Crystal & Space group & Case & Theory & Remark & Result & measured \\
\hline
WMoSeTe$_3$ & P3m1, trigonal & $\mathrm{Sb_{Te}}$ defect (site 3 of 3), 1 in 12 & rev-vdW-DF2 & doubtful & average distance from the dopant site to its 3 nearest neighbors 2.778 Å & - \\
face-centered cubic tin(1 1 1) surface & - & 13.9 Å film & DFT (PBE) & - & N(E) within ~0.2 eV of E$_F$ 0.532 states/eV per atom & - \\
zinc-blende cadmium selenide(1 1 0) surface & F$\bar{4}$3m, cubic & 12.9 Å film & PBE+D3(BJ) & - & CBM depth below vacuum 4.5 eV & CdSe (hexagonal, P63mc): electron affinity 4.95 eV \\
alumina & R3m, rhombohedral & - & HSE06@PBE & - & theoretical largest energy gap near the Fermi level 6.067 eV; theoretical energy gap between occupied and unoccupied states 6.067 eV & Al2O3 (phase not stated): band gap 9.0 eV (approximate) \\
Co$_3$NiCu & Imm2, orthorhombic & - & DFT (PBE) & - & formation enthalpy 0.1 eV atom⁻¹ & - \\
Au$_3$In & Pmmn, orthorhombic & - & r2SCAN meta-GGA & - & a-axis lattice constant 4.726 Å; cell parameter along the b axis 6.008 Å; c 5.193 Å & a = 4.746, b = 5.864, c = 5.168 Å (diffraction, on the paper's own axes) \\
VPtSSe$_3$ & Pm, monoclinic & freestanding sheet, 1 layer & PBE+D3(BJ) & - & N(E) within ~0.2 eV of E$_F$ 0.442 states/eV per atom; spin polarization ratio near the Fermi energy 51.13 %; largest atomic spin magnetic moment 1.032 Bohr magnetons & - \\
Pt$_2$Ni$_2$GeSi$_3$ & Pm, monoclinic & - & r²SCAN+rVV10 & - & N(E) within ~0.4 eV of E$_F$ 0.235 states/eV per atom & - \\
CaBe$_2$As$_2$(11$\bar{2}$0) surface & P$\bar{3}$m1, trigonal & 7.7 Å film & WC & - & CBM depth below vacuum 2.6 eV & - \\
SnSb$_2$Te$_4$ & R$\bar{3}$m, rhombohedral & freestanding sheet, 1 layer & DFT (PBE) & - & CBM depth below vacuum 4.3 eV & - \\
PdCo$_2$Si$_6$(10$\bar{1}$0) surface & P$\bar{3}$m1, trigonal & 13.1 Å film & DFT (PBEsol) & - & N(E) within ~0.2 eV of E$_F$ 0.364 states/eV per atom & - \\
Al$_2$NP & R3m, rhombohedral & - & PET-OMat-S (machine-learned potential) & - & B$_0$ 110 GPa & - \\
Hf$_2$Si$_2$PI & P4mm, tetragonal & $\mathrm{V_{I}}^{×}$ defect, 24-atom cell, from the pure elements & r2SCAN meta-GGA & doubtful: it includes the strain energy of another functional's geometry & E$_f$ 2.8 eV & - \\
SbAsO$_4$ & - & $\mathrm{F_{O}}$ defect (site 3 of 3) in a sheet, 1 in 16 & DFT (PBEsol) & - & ionization energy 5.8 eV & - \\
Ga$_2$BP$_3$ & Cc, monoclinic & $\mathrm{B_{i}}^{×}$ defect, 36-atom cell & DFT-LDA & - & maximum change in position of a host atom 0.837 Å & - \\
MgZnO$_2$ & Cm, monoclinic & - & DFT (PBEsol) & - & a-axis lattice constant 11.77 Å; cell parameter along the b axis 3.269 Å; c 7.621 Å & - \\
TaNb2P3 & Cm & neutral Nb vacancy (site 4 of 4), 36-atom cell, from the pure elements & PET-OMat-S (machine-learned potential) & - & E$_f$ 3.7 eV & - \\
TiVO$_4$ & P$\bar{4}$2$_1$m, tetragonal & $\mathrm{H_{i}}^{×}$ defect, 24-atom cell, from the pure elements & DFT (PBEsol) & - & E$_f$ -0.3 eV & - \\
L11 PtCu(10$\bar{1}$0) surface & - & 4.7 Å film & DFT (PBE) & - & mean nearest-neighbor separation 2.553 Å; film thickness (nucleus to nucleus) 3.729 Å; shortest interatomic distance 2.500 Å & - \\
CoFe & - & (010)-oriented slab, about 8 Å thick ({110} on the underlying cubic axes) & optB86b-vdW & - & electron work function 5.1 eV & - \\
cobalt titanate & R$\bar{3}$, rhombohedral & - & r2SCAN meta-GGA & - & volume per atom 10 Å³ per atom & volume 10.27 Å³/atom (diffraction) \\
ScAg & - & (110)-oriented slab, about 10 Å thick, with Li for the outermost Sc & DFT (PBEsol) & - & electron work function 3.4 eV & - \\
Sn$_3$PtSe$_8$ & C2/m, monoclinic & freestanding sheet, 1 layer & rev-vdW-DF2 & - & formation enthalpy -0.3 eV atom⁻¹ & - \\
WZrS3Se & P3m1 & neutral W vacancy, 24-atom cell & DFT (PBE) & - & N(E) within ~0.4 eV of E$_F$ 0.463 states/eV per atom & - \\
InGaS$_3$(11$\bar{2}$0) surface & R3c, rhombohedral & 6.4 Å film & r²SCAN+D3(BJ) & - & ionization energy 6.5 eV & - \\
ilmenite zinc metastannate & - & $\mathrm{Ga_{Zn}}$ defect, 1 in 8 & DFT (PBEsol) & - & energy of substitution -0.2 eV & - \\
alpha-GeTe & R3m & (11-20) surface, 6.2 Å film & HSE06@PBE & - & theoretical smallest direct gap 1.045 eV & - \\
silicon disulfide & P4$_2$/nmc, tetragonal & freestanding sheet, 4 layers & rSCAN & - & average electron effective mass 0.28 m_0 & - \\
Ni$_2$Ag$_3$ & C2/m, monoclinic & - & DFT (PBEsol) & - & theoretical energy band gap 0.0 eV & - \\
TiMoN(1 1 0) surface & Imma, orthorhombic & 5.9 Å film & DFT (PBEsol) & - & theoretical energy band gap 0.0 eV & - \\
Cd$_2$Zn$_3$S$_3$Te$_2$ & R3m, rhombohedral & $\mathrm{V_{Te}}^{×}$ defect (site 2 of 2), 30-atom cell, from the pure elements & DFT (PBEsol) & - & E$_f$ 2.9 eV & - \\
tetragonal tungsten disilicide(0 0 1) surface & I4/mmm, tetragonal & 11.7 Å film & PW91 & doubtful: it includes the strain energy of another functional's geometry & surface energy γ 2.4 J/m^2 & - \\